Formula & Space group & System & Theory & Remark & Result & experiment \\
\hline
ScIrAl & Cmcm & - & r2SCAN meta-GGA & - & formation energy -0.99 eV per atom & - \\
ZnAl$_{2}$Zr$_{7}$N$_{11}$ & P31m & wavelength: 555, thickness: 200 & r2SCAN, for the best-conducting or the mean polarisation & above a zero of ε1 at 0.64 eV that is too damped to count & energy of the lowest plasmon for the best-conducting or the mean polarisation 15.74 eV & - \\
ZnSiSe$_{3}$ & Cm & - & HSE06 hybrid DFT & - & calculated least direct gap 1.39 eV & - \\
ZrGeO4 & I41/a & temperature: 300 & Boltzmann equation in r2SCAN & - & mean lattice thermal conductivity at 300 K by the Boltzmann equation in r2SCAN 13.27 W/(m K); lattice thermal conductivity in its worst direction at 300 K by the Boltzmann equation in r2SCAN 9.53 W/(m K); ratio of the best direction's lattice thermal conductivity to the worst's at 300 K by the Boltzmann equation in r2SCAN 1.59; mean width of the phonons, as a share of their frequency, at 300 K by the Boltzmann equation in r2SCAN 1.10 %; share of the lattice thermal conductivity that is tunnelling between modes at 300 K by the Boltzmann equation in r2SCAN 2.93 % & - \\
CaAl$_{2}$SiS$_{6}$ & Cccm & - & HSE06 hybrid DFT & - & highest vibration at Γ, without the longitudinal shift, in HSE06 594 cm⁻¹; scattering efficiency of the strongest Raman line above 50 cm⁻¹ in HSE06 455.8 10⁻⁹ per cm and steradian; scattering efficiency of all the Raman lines above 50 cm⁻¹, longitudinal ones aside, in HSE06 1208.4 10⁻⁹ per cm and steradian; share of the strongest Raman line in the spectrum's area, in HSE06 38 %; frequency of the strongest Raman line in HSE06 405 cm⁻¹ & - \\
MgTi$_{3}$N$_{4}$ & Pm$\bar{3}$m & spin-orbit: if heavy & r2SCAN meta-GGA & - & phonon-limited resistivity at 300 K along the best direction in r2SCAN, with any correction for spin-orbit coupling 22.77 μΩ cm; ratio of the highest to the lowest resistivity by direction in r2SCAN, with any correction for spin-orbit coupling 1.00; phonon-limited resistivity at 77 K by Ziman's formula in r2SCAN, with any correction for spin-orbit coupling 1.49 μΩ cm; rise of the phonon-limited resistivity with temperature at 300 K in r2SCAN, with any correction for spin-orbit coupling 0.451 % per K; Drude lifetime of the electrons at 300 K in r2SCAN, with any correction for spin-orbit coupling 6.8 fs; plasma energy in r2SCAN, with any correction for spin-orbit coupling 5.62 eV & - \\
CdAl$_{3}$Sb$_{4}$ & I$\bar{4}$2m & - & r2SCAN meta-GGA & - & root-mean-square Fermi velocity 4.48 10⁵ m/s; plasma frequency along a 3.09 eV; plasma frequency along b 3.09 eV; plasma frequency along c 2.78 eV & - \\
MgAs$_{2}$Cl$_{2}$ & R$\bar{3}$m & - & HSE06+D3 & - & calculated band gap 2.41 eV & - \\
Mg$_{4}$V$_{2}$O$_{9}$ & P$\bar{3}$c1 & - & r2SCAN, Reuss's bound at 300 K & - & Reuss bulk modulus at 300 K by r2SCAN 159.3 GPa & - \\
ScBO$_{3}$ & Cmcm & - & r2SCAN meta-GGA & - & bulk modulus 153 GPa & ScBO3 (R-3c): bulk modulus = 166 GPa (synchrotron powder XRD in a diamond anvil cell at room temperature) \\
AlCrZr12N16 & P4/mmm & - & DFT (PBEsol) & - & shear modulus 166 GPa; Young's modulus 408 GPa & - \\
LiMgGa & Pnma & - & r2SCAN, from the optical spectrum & - & plasma energy of the free electrons 4.68 eV & - \\
MgSc$_{2}$ZrN$_{4}$ & P4/mmm & - & r2SCAN meta-GGA & - & bulk modulus 207 GPa & - \\
Li$_{2}$Ag$_{4}$Te$_{2}$Se & P$\bar{3}$m1 & - & r2SCAN+D4 & - & magnetic moment 0.00 μB per atom & - \\
Rb3Cu5Se5 & Imm2 & - & r2SCAN+rVV10 & - & formation energy -0.64 eV per atom & - \\
CaSiTeO$_{6}$ & P312 & - & TASK & - & calculated excess of the least direct gap over the band gap in TASK 0.32 eV & - \\
pyrite-type CdS$_{2}$ & - & temperature: 900, bands: hse06, carriers: electrons, doping: 19 & r2SCAN's bands fitted to HSE06's (with spin-orbit coupling) & - & band gap of the bands used, in HSE06 with spin-orbit coupling 2.21 eV & - \\
CaY$_{3}$Te$_{4}$ & Pm$\bar{3}$m & - & DFT (PBEsol) & - & formation energy -1.44 eV per atom & - \\
NaLiCa$_{4}$Sb$_{2}$O$_{2}$ (010) surface & Pmm2 & - & r2SCAN+rVV10 & - & surface energy 0.94 J/m² & - \\
HfZrO (021) surface & Cmmm & - & r2SCAN meta-GGA & - & work function 3.67 eV & - \\
AgAlTe$_{2}$ & P$\bar{4}$m2 & carriers: holes & PBEsol, with HSE06's band energies & - & acoustic phonons' share of the holes' resistance, to the nearest 5% 5 %; holes' density-of-states mass on HSE06's bands 0.35 mₑ & - \\
Po$_{2}$Te$_{3}$ & P3$_{1}$21 & - & r2SCAN+rVV10 & - & formation energy -0.02 eV per atom & - \\
CuN3 & I41/amd & - & r2SCAN+rVV10 with the gap of HSE06, with independent particles & - & highest principal refractive index at 1550 nm 3.29 & - \\
TiVO$_{3}$ & R$\bar{3}$ & gap: HSE06, wavelength: 589, thickness: 30 & r2SCAN+U with independent particles and HSE06's gap, where absorption reaches 1 per μm & by direct transitions alone, 0.26 eV above the indirect gap & photon energy at which absorption reaches 1 per μm 1.91 eV & - \\
KCuO2 & Cmcm & - & r2SCAN+U & - & highest vibration at Γ, without the longitudinal shift 687 cm⁻¹; share of the strongest infrared line in the strength of all 77 %; strength of the strongest infrared line 1142 km/mol per formula unit; strength per volume of all the infrared lines 21.39 km/mol per Å³; frequency of the strongest infrared line 619 cm⁻¹ & - \\
WO$_{3}$ & P6$_{3}$ & - & r2SCAN+U & - & shear modulus 49 GPa; Young's modulus 112 GPa & - \\
Be2AlF7 & C2 & - & DD-RSH-CAM & - & calculated excess of the least direct gap over the band gap by DD-RSH-CAM 0.03 eV & - \\
Hf$_{11}$C$_{8}$Cl$_{6}$ & P3m1 & - & r2SCAN meta-GGA & - & density 9.43 g/cm³; energy above competing phases 20 meV/atom; cohesive energy 6.98 eV/atom; states at Fermi level 0.33 per eV per atom & - \\
Pd$_{4}$Cu$_{2}$AgH$_{3}$ & I4mm & spin-orbit: if heavy & r2SCAN with the coupling to phonons & - & Sommerfeld coefficient γ in r2SCAN, with any correction for spin-orbit coupling 6.91 mJ/(mol K²) & - \\
HfTa$_{2}$N$_{2}$ & R$\bar{3}$m & - & r2SCAN meta-GGA & - & bulk modulus 287 GPa & - \\
Cu3Nb2O8 & P-1 & - & r2SCAN+U & - & calculated least direct gap 1.91 eV & Cu3Nb2O8 (P-1): band gap = 2.5 eV (film, 145 nm, 295 K, UV-vis absorption edge) \\
CuBe$_{4}$O$_{4}$F & P$\bar{3}$m1 & - & r2SCAN+U & - & formation energy -2.74 eV per atom & - \\